PET-OMat-S (machine-learned potential) run on Hf2Ni4ZnGa (P-3m1) finished: cell volume per atom = 14 Å3/atom
MACE-MPA-0 (machine-learned potential) run on Pd2NiF8 (C2/m) (remark: not the ground state) finished: cell volume per atom = 13 Å3/atom
r²SCAN run on ordered MnAu5Al0.5In0.5 (I4/mmm) finished: cell volume per atom = 18 Å3/atom
PET-OMAD-S (machine-learned potential) run on Ba3MoWO9 (R3c) finished: cell volume per atom = 14 Å3/atom
r²SCAN+rVV10 run on Cr3Pt2Au3 (Cmmm) (remark: not the ground state) finished: cell volume per atom = 16 Å3/atom
r²SCAN run on Co3Pd (P6_3/mmc) finished: cell volume per atom = 12 Å3/atom
r²SCAN run on TiSbTe (Immm) finished: cell volume per atom = 23 Å3/atom
r²SCAN run on Fr3HBrF (C2/m) finished: cell volume per atom = 38 Å3/atom
PET-OMAD-S (machine-learned potential) run on TiMo3 (Immm) finished: cell volume per atom = 15 Å3/atom
MACE-MPA-0 (machine-learned potential) run on CrAsSe (P2_13) finished: cell volume per atom = 19 Å3/atom
PBEsol run on AgTlI2 (I4/mcm) finished: cell volume per atom = 32 Å3/atom; vs experiment: volume = 33.30 Å³/atom (diffraction)
PBEsol run on ordered In0.5Ga0.5As0.75Sb0.25 (Cm) finished: cell volume per atom = 27 Å3/atom
MACE-MPA-0 (machine-learned potential) run on La2Rh2Au (P2/m) finished: cell volume per atom = 23 Å3/atom
SevenNet-0 (machine-learned potential) run on ordered In0.5Ga0.5Sb (P4/mmm) finished: cell volume per atom = 27 Å3/atom
HSE06+D3 run on La2GeI2 (C2/m) finished: cell volume per atom = 38 Å3/atom; vs experiment: La2GeI2 (P-3m1): volume = 37.29 Å³/atom (diffraction)
PET-OMat-S (machine-learned potential) run on infinite-layer CaFeO2 (P4/mmm) finished: cell volume per atom = 12 Å3/atom; vs experiment: volume = 12.69 Å³/atom (diffraction)
r²SCAN run on CaPb (P4/mmm) finished: cell volume per atom = 30 Å3/atom
SevenNet-0 (machine-learned potential) run on Co11Si5 (Pm-3m) finished: cell volume per atom = 11 Å3/atom
r²SCAN+D3(BJ) run on GeSeTe (C2/m) finished: cell volume per atom = 29 Å3/atom
PBEsol run on Y4Ni3PdSi2 (Cm) finished: cell volume per atom = 18 Å3/atom
PET-OMat-S (machine-learned potential) run on Ba2ZnSn (P21/m) finished: cell volume per atom = 39 Å3/atom
PET-OMat-S (machine-learned potential) run on CaPdAg (Imma) finished: cell volume per atom = 21 Å3/atom
PET-OMat-S (machine-learned potential) run on La2RhSe (R-3m) finished: cell volume per atom = 28 Å3/atom
PET-OMat-S+D3(BJ) (machine-learned potential) run on TiSn4S9Se (Cm) finished: cell volume per atom = 22 Å3/atom
MACE-MPA-0 (machine-learned potential) run on CrPd4Au4 (I4/mmm) (remark: not the ground state) finished: cell volume per atom = 17 Å3/atom
SevenNet-0 (machine-learned potential) run on LaTeO (Cmce) finished: cell volume per atom = 24 Å3/atom
PET-OMat-S (machine-learned potential) run on Hf3Mn2Ag (P4/mmm) finished: cell volume per atom = 17 Å3/atom
r²SCAN+rVV10 run on ordered Cd0.5Hg0.5S (P4/mmm) finished: cell volume per atom = 21 Å3/atom
PBEsol run on ordered Hf0.25Ti0.75C (Cmce) finished: cell volume per atom = 11 Å3/atom
PBEsol run on Au2HgSiSSe3 (Cm) finished: cell volume per atom = 24 Å3/atom
vdW-DF2 run on La2SeF2Cl2 (R-3m) finished: cell volume per atom = 24 Å3/atom
HSE06 run on ordered Cd0.5Hg0.25Zn0.25S (I-42m) finished: cell volume per atom = 24 Å3/atom